Calculated properties

(010) Ca<sub>3</sub>Pt<sub>4</sub>Si<sub>2</sub> surface in C2/m, No. 12, 6.4 Å film by optB88-vdW (remark: doubtful: it includes the strain energy of another functional's geometry) → surface energy per unit area 1.2 J m-2
CsAuTeSe<sub>2</sub> in C2/c, No. 15 by HSE06 → calculated max. energy gap near E<sub>F</sub> 1.819 eV, calculated energy gap between occupied and unoccupied states 1.819 eV
InGaTe<sub>3</sub> in P1, No. 1, neutral Ga-on-In antisite defect (Ga<sub>In</sub>), 30-atom cell by RS-DDH → calculated max. energy gap near E<sub>F</sub> 1.013 eV, calculated energy gap between occupied and unoccupied states 1.013 eV
(100) LuScO<sub>3</sub> surface in Pnma, No. 62, 5.6 Å film by r2SCAN → valence band maximum below the vacuum level 5.9 eV
Ti2Ni3Si4 in P-3m1, Ta substituting for Ti, 1 in 8 by LDA → mean density of states in a window of roughly ±0.4 eV centred on E<sub>F</sub> 0.417 states/eV per atom
Fe<sub>13</sub>Si<sub>3</sub> in Pm-3m, No. 221, neutral C interstitial defect (C<sub>i</sub>), 32-atom cell by SOGGA → mean density of states in a window of roughly ±0.4 eV centred on E<sub>F</sub> 0.844 states/eV per atom, spin polarization P close to the Fermi level 10.49 %, net spin magnetic moment per cell 44.99 Bohr magnetons, largest atomic spin magnetic moment 2.499 Bohr magnetons
Si<sub>3</sub>C in Cmcm, No. 63 by GFN1-xTB (tight binding) → mean density of states in a window of roughly ±0.4 eV centred on E<sub>F</sub> 0.110 states/eV per atom
Na4InBr5, (100) film, about 14 Å thick ({310} on the underlying cubic axes), with K for the outermost Na by PBEsol → calculated bandgap 2.2 eV
Y<sub>5</sub>Co<sub>2</sub>Si in Fmmm, No. 69 by optB88-vdW → mean density of states in a window of roughly ±0.4 eV centred on E<sub>F</sub> 1.008 states/eV per atom
Na2TiF6 in P-31m by SevenNet-0 (machine-learned potential) → bulk modulus B<sub>0</sub> 40 GPa
Ir4RhAl5 in P4/mmm, (110) surface, 8.5 Å film by rMS-RPBEl (remark: doubtful: it includes the strain energy of another functional's geometry) → surface energy per unit area 2.1 J m-2
Zr<sub>2</sub>Ni<sub>7</sub> in C2/m, No. 12 by PBEsol → E<sub>f</sub> -0.5 eV/atom; vs experiment: formation enthalpy -413.4 kJ/mol (powder, calorimetry)
BaSrTaNbO6 in F-43m by SevenNet-l3i5 (machine-learned potential) → polycrystalline shear modulus in the Voigt-Reuss-Hill approximation 71.28 GPa, Young's modulus (Voigt–Reuss–Hill average) 187.6 GPa, Γ-point frequency of the computational cell's topmost phonon branch 667.5 cm-1, Poisson's ratio (Voigt–Reuss–Hill average) 0.316, v<sub>L</sub> (polycrystal) 6.114 km s⁻¹, v<sub>t</sub> (polycrystal) 3.173 km s⁻¹
(010) ordered Mg<sub>0.5</sub>Cd<sub>0.5</sub>S<sub>0.75</sub>Se<sub>0.25</sub> surface in Cm, No. 8, 4.1 Å film by HSE06 → calculated bandgap 3.7 eV
Ca<sub>3</sub>PtZn<sub>8</sub> in R-3m, No. 166, In substitutional on Zn (In<sub>Zn</sub>) (6-fold site), 1 in 32 by BEEF-vdW → mean density of states in a window of roughly ±0.4 eV centred on E<sub>F</sub> 0.424 states/eV per atom
Zr<sub>2</sub>MoRh in Fm-3m, No. 225, neutral Mo-on-Rh antisite defect (Mo<sub>Rh</sub>), 32-atom cell, from the pure elements by MACE-MPA-0 (machine-learned potential) → E<sub>f</sub> 1.9 eV